Simulation summary

monoclinic Cr₃W₆Mo₂ (C2/m) by DFT (PBEsol) -> average DOS within approximately ±0.4 eV of the Fermi level 0.721 states/eV per atom, Voigt–Reuss–Hill shear modulus 135.4 GPa, VRH Young's modulus 352.5 GPa, Voigt-Reuss-Hill Poisson ratio ν_VRH 0.302, polycrystalline longitudinal sound velocity 5.627 km s⁻¹, transverse wave speed cT in a polycrystalline solid 2.998 km s⁻¹
trigonal RuCu₃Al₆ (P3m1), shear strain of +3.6% between the [11̄00] and [0001] directions by r2SCAN meta-GGA -> average DOS within approximately ±0.2 eV of the Fermi level 0.195 states/eV per atom, total energy per atom referenced to zero strain 4.715 meV atom⁻¹, τ 2.797 GPa
cubic Li₂CdIn (F4̄3m) by DFT (PBEsol) -> K0 42 GPa
trigonal HfSiC₂ (P3m1) by PET-OMat-S (machine-learned potential) -> c44 12.41 GPa, Voigt-Reuss-Hill Poisson ratio ν_VRH 0.380
hexagonal Co₃N (P6₃22), +1.6% biaxial strain parallel to (101̄0), zero out-of-plane strain by DFT (PBEsol) -> average DOS within approximately ±0.2 eV of the Fermi level 1.222 states/eV per atom, spin polarization near EF -49.14 %, max. atomic spin moment ms 0.918 μB, total energy per atom referenced to zero strain 8.082 meV atom⁻¹, average in-plane stress (σxx + σyy)/2 (tensile > 0) 8.292 GPa
Ba2SrZr2HfO9 (P-3m1) by r2SCAN meta-GGA -> electron effective mass m* 0.51 m_e
Ge-I by PBEsol+SOC -> atomic volume 23 A^3/atom [experiment: volume 22.64 Å³/atom (298 K, diffraction)]
tetragonal Pd₆SbTe₂ (I4mm), +1% biaxial strain parallel to (001), zero out-of-plane strain by r²SCAN+rVV10 -> theoretical VBM–CBM gap 0.0 eV
orthorhombic Ta₆CrMo₅ (Immm), -1.5% (010) biaxial strain by DFT (PBEsol) -> average DOS within approximately ±0.4 eV of the Fermi level 0.755 states/eV per atom, total energy per atom referenced to zero strain 9.642 meV atom⁻¹, average in-plane stress (σxx + σyy)/2 (tensile > 0) -6.692 GPa
Cs2SrTe2 (Ibam) by PET-OMAD-S+D3(BJ) (machine-learned potential) -> frequency of the lowest Γ-point optical mode (negative values denote imaginary frequencies) 28.89 cm-1
trigonal ZrSnS₂Se₂ (P3m1), -2.4% (0001) biaxial strain by GLLB-SC -> electron effective mass m* 0.43 m_e
rhombohedral RbMg₄P₃ (R3̄m) by HSE06 hybrid DFT (remark: doubtful: it includes the strain energy of another functional's geometry) -> formation energy -0.7 eV per atom
rhombohedral Al₅Ga₂P₆As (R3m) by SevenNet-l3i5 (machine-learned potential) -> K0 80 GPa
SrPtI6 (R-3m) by TASK (remark: doubtful) -> electron effective mass m* 0.17 m_e
orthorhombic KMg₂F₅ (Immm) by DFT (PBEsol) -> theoretical Eg (direct) 6.347 eV
V2Ru3Ir3 (R-3m), +1.8% shear strain between [0001] and [11-20] by HSE12s (remark: doubtful: the k-mesh, or the interpolation on it, may be too coarse) -> average DOS within approximately ±0.2 eV of the Fermi level 0.664 states/eV per atom
Hg3SnTe3S (Cm) by PET-OMAD-S (machine-learned potential) -> atomic volume 27 A^3/atom
TeAsBr (P3m1) by r²SCAN+D3(BJ) -> directionally averaged hole effective mass (harmonic mean) 0.650 m_e
tetragonal Nb₅MnRh₄ (P4/mmm) by HSE06 hybrid DFT -> formation energy -0.3 eV per atom
tetragonal CFN (I4mm) by PET-MAD-S 1.6+D3(BJ) (machine-learned potential) -> K0 8 GPa
orthorhombic RhAuCu₄ (Pmmm) by vdW-DF3-opt1 -> average DOS within approximately ±0.2 eV of the Fermi level 0.717 states/eV per atom
rhombohedral Fe₃AlN₄ (R3m) by DFT-LDA -> average DOS within approximately ±0.2 eV of the Fermi level 0.701 states/eV per atom, max. atomic spin moment ms 0.001 μB
rhombohedral Zr₅Si₄ (R3̄m), +0.75% (0001) biaxial strain by DFT (PBEsol) (remark: doubtful) -> total energy per atom referenced to zero strain 0.614 meV atom⁻¹
beta-PbO₂ (P4₂/mnm), -0.5% (110) biaxial strain by HSE12s -> theoretical VBM–CBM gap 0.2 eV [experiment: unstrained PbO2 (β, P42/mnm): optical gap 1.7 eV]
Pt5Cu3 (Cmmm) by DFT (PBEsol) (remark: without LO-TO splitting) -> highest phonon wavenumber at q = 0 (without LO–TO splitting) 223 cm-1
tetragonal Co₂AgAl (P4/mmm) by r2SCAN meta-GGA -> average DOS within approximately ±0.2 eV of the Fermi level 0.732 states/eV per atom, ⟨vF⟩ 3.253 10⁵ m/s, spin polarization near EF -56.25 %, max. atomic spin moment ms 1.500 μB
Mo3MnGa2C2 (P3m1) by BEEF-vdW (remark: doubtful: it includes the strain energy of another functional's geometry) -> formation energy -0.1 eV per atom
trigonal GaBN₂ (P3m1), +1% (0001) biaxial strain by MVS -> electron effective mass m* 0.35 m_e
trigonal Ta₂MnS₂Se₄ (P3m1), non-spin-polarized by rev-vdW-DF2 -> average DOS within approximately ±0.4 eV of the Fermi level 0.763 states/eV per atom, ΔE vs. FM start 158.3 meV per Mn atom
tetragonal ordered W₀.₅Mo₀.₅Ge₀.₅Si₁.₅ (P4mm), +1.5% (001) biaxial strain by DFT (PBEsol) -> atomic volume 14 A^3/atom
monoclinic C₈H₈Br₄ (P2₁/c), +0.75% (001) biaxial strain by HSE06+D3 -> electron effective mass m* 2.18 m_e
tetragonal Rb₂NbO₃F (I4mm) by DFT (PBEsol) -> directionally averaged hole effective mass (harmonic mean) 1.644 m_e